First-principles data

* Nb (space group Im-3m): PBEsol ρ(300 K) 16 μΩ·cm; vs measured: resistivity 14.5 μΩ cm (295 K, residual resistivity subtracted)
* V3Nb (space group P4/mmm), on the lattice of V3W: PBEsol ρ(300 K) 29 μΩ·cm
* Ag2LaInSi (space group I4mm): PBEsol ρ(300 K) 18 μΩ·cm
* TiPtGe (space group P63mc): PBEsol ρ(300 K) 58 μΩ·cm; vs measured: TiPtGe (Pnma): resistivity 1085 μΩ cm (polycrystal, 300 K, four-probe)
* Zr2PdAuCu2In2 (space group P-4m2): PBEsol ρ(300 K) 21 μΩ·cm
* Hf3NbC4 (hafnium niobium carbide) (space group Cmmm): r2SCAN ρ(300 K) 17 μΩ·cm
* MgRuPtAl intermetallic (space group F-43m): PBEsol ρ(300 K) 3 μΩ·cm
* Ta3ZrC4 (space group P-6m2): PBEsol ρ(300 K) 47 μΩ·cm
* BaPtAl2 (space group R3m): PBEsol ρ(300 K) 57 μΩ·cm
* PdAuAgIn intermetallic (space group P4_2/mmc): PBEsol ρ(300 K) 8 μΩ·cm
* PtCu6Zn (space group P4/mmm): r2SCAN ρ(300 K) 5 μΩ·cm
* SrZn2 intermetallic (space group I4_1/amd): r2SCAN ρ(300 K) 32 μΩ·cm
* SrMg2Zn2Ga2 intermetallic (space group R-3m): PBEsol ρ(300 K) 16 μΩ·cm
* MoNi2Cu intermetallic (space group P4/mmm): r2SCAN ρ(300 K) 11 μΩ·cm
* Mg2ScAu intermetallic (space group F-43m): PBEsol ρ(300 K) 28 μΩ·cm
* Ca2NiPtN (space group P4/mmm): PBEsol ρ(300 K) 6 μΩ·cm
* Pd5InAs (palladium indium arsenide) (space group P4/mmm): r2SCAN ρ(300 K) 13 μΩ·cm
* V2Al intermetallic (space group Fmmm): PBEsol ρ(300 K) 30 μΩ·cm
* Hf2ZrTiSi2 (hafnium zirconium titanium silicide) (space group Fmm2): PBEsol ρ(300 K) 24 μΩ·cm
* MoCu4 intermetallic (space group I4/m), on the lattice of MoNi4: PBEsol ρ(300 K) 42 μΩ·cm
* LaY2HfO (lanthanum yttrium hafnium oxide) (space group P4/mmm): r2SCAN ρ(300 K) 68 μΩ·cm
* Ba2Ag3P (barium silver phosphide) (space group Pmm2): r2SCAN ρ(300 K) 40 μΩ·cm
* Ti2VMoN4 (space group P-6m2): r2SCAN ρ(300 K) 55 μΩ·cm
* CaAu2 intermetallic (space group Imma): PBEsol ρ(300 K) 11 μΩ·cm